According to HSE06, InNiBr3 (indium nickel bromide) in Pnma (remark: doubtful: the step to a band edge, which was taken from another method's bands, may not hold here) has a calculated energy gap of 1.5 eV.
At the PBE+U level, MnZrO3 (manganese zirconium oxide) in R-3 shows a highest spin moment of any atom of 4.580 μB.
According to EAM (force field), purple plague (Al2Au) in Fm-3m (remark: without LO-TO splitting) has a highest Γ-point phonon frequency of 191 cm⁻¹.
At the PBEsol level, Nb3As (niobium arsenide) in Pm-3n (+3.38% shear, axes [001] and [110]) shows an E(ε) − E(0) of 5.317 meV/atom and a shear stress component of 3.017 GPa.
According to PBE+D3, Cs2SnCdI6 (cesium tin cadmium iodide) in P4/m has a me* of 0.36 m_0.
According to PBEsol, LiNbSO in Pm has a calculated energy gap of 0.0 eV.
At the LDA level, SnZnO2 in P4mm shows a formation energy per atom of -1.3 eV per atom.
At the r²SCAN+D3(BJ) level, a sheet of Ga4TeSeS2 (under an in-plane biaxial strain of +2%) shows a me* of 0.20 m_0.
At the LDA level, PtPdSi2 (platinum palladium silicide) in Pmn2_1 ((001) plane strained biaxially by -1%) shows a calculated energy gap of 0.0 eV.
As measured, Mg2Si (Fm-3m) has a highest zone-centre phonon of 267 cm⁻¹ (at 300 K). According to AM05, magnesium silicide in Fm-3m (remark: without LO-TO splitting) has a highest Γ-point phonon frequency of 285 cm⁻¹.
At the Stillinger-Weber (force field) level, Cd4Zn2SSe5 in P3m1 (-1.5% biaxial strain in the (0001) plane) shows an average volume per atom of 25 Å^3/atom.
At the PBE level, a sheet of Co2Cl3Br3 (remark: doubtful) shows an ionisation energy of 6.6 eV.
At the HSE06 level, InGaAl2S5O in P1 ((001) plane strained biaxially by +3%) shows a calculated min. direct gap of 2.175 eV.
At the PBE level, Ti2Mo2CN in I-4m2 (+2.4% biaxial strain in the (100) plane, other dimensions held) shows a N(E) within ~0.2 eV of EF of 0.820 states/eV per atom, an E(ε) − E(0) of 19.09 meV/atom and an average in-plane stress (σxx + σyy)/2 (tensile > 0) of 9.489 GPa.
According to PBE+D3(BJ), TiSSe in P-3m1 has a total DOS at the Fermi energy of 0.282 states/eV per atom, a Hill shear modulus of 18.97 GPa, an E_VRH of 49.84 GPa, a c11 of 134.7 GPa, a c12 of 45.20 GPa and a c13 of 19.49 GPa.
According to rSCAN, Li2TaNbO6 (lithium tantalum niobium oxide) in R-3 (remark: doubtful: it includes the strain energy of another functional's geometry) has a formation energy per atom of -2.9 eV per atom.
According to PBEsol, intermetallic LuIn2Ga in P4/mmm has a c13 of 52.80 GPa, a c33 of 99.26 GPa, a c44 of 35.01 GPa, a Voigt-Reuss-Hill Poisson ratio ν_VRH of 0.300, an aggregate compressional wave velocity VP of 3.468 km s⁻¹ and a transverse elastic wave velocity in the polycrystal of 1.854 km s⁻¹.
At the PBEsol level, intermetallic Pt3Al4 in C2/m shows a formation energy per atom of -0.9 eV per atom.
At the PBEsol level, Cd2SeTe in R-3m (-1.2% biaxial strain in the (0001) plane) shows a lattice constant a of 4.041 Å, a cell parameter along the c axis of 20.70 Å, a mass density of 7.341 g cm⁻³, a mean distance to the closest neighbouring atom of 2.866 Å, a shortest Te–neighbor distance in the first coordination shell of 2.977 Å and a longest Te–X distance (X = first-shell neighbor) of 2.977 Å.
At the PBEsol level, Sr3HfTi2O9 (strontium hafnium titanium oxide) in P-3m1 shows an incompressibility of 180 GPa.
At the MACE-MPA-0 (machine-learned potential) level, Mg2HgZnO4 (magnesium mercury zinc oxide) in P4mm (29% unlike-species pairs, P4mm ordering) shows an average volume per atom of 12 Å^3/atom.
At the HSE06 level, HgZnS2 (mercury zinc sulfide) in P3m1 shows a calculated min. direct gap of 1.516 eV.
At the r2SCAN level, intermetallic La3Sc in Imm2 (uniaxial strain ε = -1.2% along [010]) shows a Fermi-surface average of vF of 1.991 10⁵ m/s, an E(ε) − E(0) of 0.788 meV/atom and a σ_uniaxial (tensile > 0) of -0.524 GPa.
At the PBEsol level, neodymium orthoborate in Pnma (P = 3 GPa) shows a highest spin moment of any atom of 2.828 μB.
According to PBE, ScCu2GaO4 (scandium copper gallium oxide) in P-3m1 has a calculated energy gap of 1.0 eV.
At the HSE06@PBE level, Ge4S2SeTe in Pm (-1% uniaxial strain along [100]) shows a calculated energy gap of 1.0 eV.
According to LDA, Sn5GeSi10 in P2 ((100) plane strained biaxially by -1%) (remark: doubtful: the gap is so narrow that the bands may be crossed or inverted) has a calculated min. direct gap of 0.041 eV.
According to PBE+D3(BJ), Mo4Te3S5 in Cm ((100) plane strained biaxially by -1%) has a lattice constant a of 26.43 Å, a length of lattice vector b of 3.242 Å, a cell parameter along the c axis of 5.554 Å, a mass density of 6.556 g cm⁻³, a mean distance to the closest neighbouring atom of 2.468 Å and a shortest Mo–neighbor distance in the first coordination shell of 2.378 Å.
At the PBEsol level, intermetallic KNi2Hg9 in P6/mmm (remark: doubtful: it relaxed to a cell whose proportions differ from the given one's by over 8%) shows a lowest zone-center optical phonon frequency (negative if imaginary) of 15.30 cm⁻¹.
At the PBEsol level, Y2Sc2GaN5 (yttrium scandium gallium nitride) in R3m (fixed Y2Sc2InN5 cell) shows a me* of 0.29 m_0.
According to PBE, Na3H6NbO7 in R3 has a calculated min. direct gap of 4.785 eV.
At the SevenNet-l3i5 (machine-learned potential) level, B4P3N in P-43m shows a formation energy per atom of -0.3 eV per atom.